## Zr4CN3 (space group P4/mmm), neutral missing N atom (v_N) (site 2 of 2), 32-atom supercell at +2.4% equibiaxial strain parallel to (001), pure elements as reservoirs
PBE results
remark: doubtful: it includes the strain energy of another functional's geometry
formation energy: 3.70 eV

## Al2InGa5As8 (aluminum indium gallium arsenide) (space group Cm)
PBE results
mean electron effective mass: 0.03 m_e

## BaSrSnTiO6 (space group Pmm2)
rigid-ion Morse (force field) results
remark: doubtful: the cell and its end members may not have kept one structure
energy of mixing from Ba2SnTiO6 and Sr2SnTiO6 in the P4mm structure: 1.851 meV/atom

## NaCl-type InTe, (110) facet, 8.7 Å thick
LDA results
calculated band gap: 0.00 eV
experiment: bulk InTe (tetragonal TlSe-type, I4/mcm): band gap = 0.4 eV (77 K, scanning tunnelling spectroscopy)

## CdZn2Se3 (cadmium zinc selenide) (space group P63mc), neutral missing Zn atom (v_Zn) (site 1 of 2), relative to the pure elements, supercell of 48 atoms
PET-OMAD-S+D3(BJ) (machine-learned potential) results
formation energy: 2.79 eV

## intermetallic YHg (space group Pm-3m), neutral missing Hg atom (v_Hg), Y-rich case, periodic cell with 32 atoms
r2SCAN results
formation energy: 0.51 eV

## intermetallic ScHfCo2 (space group Fm-3m), (110) facet, 4.4 Å thick
PBE results
work function: 3.67 eV

## ZrFePdSi2 (zirconium iron palladium silicide) (space group I-4m2), (100) facet, 3.9 Å thick
PBE results
remark: doubtful
mean distance to the nearest neighbour: 2.339 Å
distance between the film's outermost nuclei: 2.714 Å
shortest distance between two atoms: 2.252 Å

## anatase-type SnO2 (space group I41/amd), neutral interstitial Li (Li_i), supercell of 30 atoms
PBE results
calculated widest gap near the Fermi level: 1.177 eV
calculated gap between filled and empty levels: 0.000 eV
experiment: undoped SnO2 (P42/mnm): band gap = 3.6 eV (bulk)

## t-HfO2, (101) facet, 11.7 Å thick
PBEsol results
surface energy: 1.23 J/m2

## GeBiSbTe4, sheet
LDA results
lattice constant a: 4.199 Å
height between the outermost atoms: 10.97 Å

## TiMo2RuN2 (titanium molybdenum ruthenium nitride) (space group Imm2), (100) facet, 8.3 Å thick
PBE results
calculated band gap: 0.00 eV

## HgZnSe2 (space group R3m), (11-20) surface, 6.2 Å film
HSE06 results
calculated band gap: 2.04 eV

## L12 YAl3
optB88-vdW results
density of states within about 0.4 eV of the Fermi level: 0.333 states/eV per atom

## B1 ZrN, (110) facet, 4.8 Å thick
PBE results
surface energy: 2.69 J/m2

## MnZnS2 (space group P4/mmm), (110) surface, 7.3 Å film
LDA results
work function: 4.48 eV